Calculated properties

wurtzite aluminum nitride / rVV10 (remark: without LO-TO splitting) / highest optical phonon frequency at Γ 707 cm-1; vs observed: AlN (F-43m): highest zone-centre phonon 646 cm⁻¹ (film, infrared spectroscopic ellipsometry)